First-principles data

r2SCAN meta-GGA run on Mn3TaHf2 in P4/mmm, tetragonal, non-spin-polarized finished: D_calc = 12.96 g/cm^3, cohesive energy = 5.05 eV per atom, N(E_F) = 0.988 per eV per atom
HSE06 hybrid DFT run on orthorhombic ZnGeN2 finished: calculated minimum direct band gap = 3.26 eV, calculated band gap including spin-orbit coupling = 3.26 eV; vs measured: band gap = 3.4 eV (photoluminescence), band gap = 3.2 eV (powder, diffuse reflectance at room temperature)
r2SCAN meta-GGA run on (100)-oriented Gd2Cs2Sb2Se9 surface in C2/m, monoclinic finished: r2SCAN molecular adsorption energy of H2 = -0.10 eV
r2SCAN+rVV10 run on Sn3Te in P4/mmm, (110) surface finished: surface formation energy = 0.44 J/m2
derived from a search for surface states (r2SCAN) run on ZrGeO4 in I41/a finished: fraction of the bulk semilocal band gap retained at the surface = 98 %
r2SCAN meta-GGA run on UB12 in Fm-3m, cubic finished: elongation of the Wulff shape = 1, degree of flatness of the equilibrium particle shape = 1, Wulff-averaged surface energy = 3.10 J/m2, formation energy of a 5 nm nanoparticle = -0.092 eV per atom, degree of sphericity of the equilibrium crystal habit = 0.98, contribution of {100} to the surface area of the equilibrium crystal shape (ECS) = 13.8 %
r2SCAN meta-GGA run on (31-1)-oriented Sc5S7 surface in C2/m, monoclinic finished: work function = 3.59 eV
r2SCAN meta-GGA run on PtRuV2 in I4/mmm, tetragonal finished: D_calc = 11.93 g/cm^3, signed distance to the hull of all other phases (positive above) = 70 meV/atom, cohesive energy = 5.76 eV per atom, N(E_F) = 0.81 per eV per atom
RPBE run on (001)-oriented W2B surface in I4/mcm, tetragonal finished: work function = 4.86 eV
r2SCAN meta-GGA run on BiPd12Y3 in P4/mmm, tetragonal finished: cell volume per atom = 17.2 Å3/atom
r2SCAN+rVV10 run on Sm2As4O9 in P-1 finished: D_calc = 5.54 g/cm^3, signed distance to the hull of all other phases (positive above) = 13 meV/atom
r2SCAN meta-GGA run on PtSiSb in Pbca finished: electronic part of the relative permittivity at the r²SCAN level = 26.16
r2SCAN+rVV10 run on V2C in P-3m1, trigonal finished: calculated E_gap = 0.00 eV; vs measured: VC0.5 (alloy, orthorhombic, Pbcn): band gap = 0 eV (a metal, no gap)
a search for surface states (r2SCAN) run on Nb4Ti3Ba8O24 in P-3m1, trigonal (remark: the crystal distorts in a learned potential) finished: surface band gap (semilocal DFT) = 2.44 eV
r2SCANh run on Sn3Ti12GeO32 in C2, monoclinic finished: cell volume per atom = 10.4 Å3/atom
r2SCAN meta-GGA run on (100)-oriented AlPt4La2Si3 surface in P-4m2, tetragonal (remark: on the LaPt2AlSi side of (100), S nearest to La, H to Pt) finished: kinetic barrier to dissociation of surface-bound H2S with the r2SCAN meta-GGA = 0.22 eV, TS energy for H2S bond scission calculated with the r2SCAN meta-GGA = -0.585 eV
rev-vdW-DF2 run on InBi3S6 in P21/m, monoclinic finished: total magnetic moment per atom = 0.00 μB/atom
band alignment in G0W0 (on r2SCAN's bands) run on (100)-oriented ThGeO4 surface in I41/amd, tetragonal, against: GaAs finished: E_CBM − E_CBM(GaAs) at the G₀W₀ level = 2.03 eV, G0W0 hole injection barrier from GaAs = 3.23 eV, limiting energy barrier from GaAs calculated with one-shot GW = 2.03 eV
r2SCAN meta-GGA run on Ni5B2 in C2/c, (30-1) surface, no spin finished: surface formation energy = 2.68 J/m2
r2SCAN+U run on FeDy2SbO7 in Imma, orthorhombic finished: cell volume per atom = 12.2 Å3/atom
r2SCAN+rVV10 run on Bi3GaNd5 in P63/mcm, hexagonal finished: cell volume per atom = 29.2 Å3/atom
HSE06 hybrid DFT run on H6O2HfF6 in P-3m1, trigonal finished: calculated E_gap = 9.42 eV
r2SCAN meta-GGA run on CoBa3O5 in Pnma, orthorhombic finished: ΔE_f = -2.39 eV per atom
r2SCAN meta-GGA run on Ir2SmBa3O9 in P63/mmc, hexagonal finished: cell volume per atom = 14.9 Å3/atom; vs measured: volume = 14.98 Å³/atom (diffraction)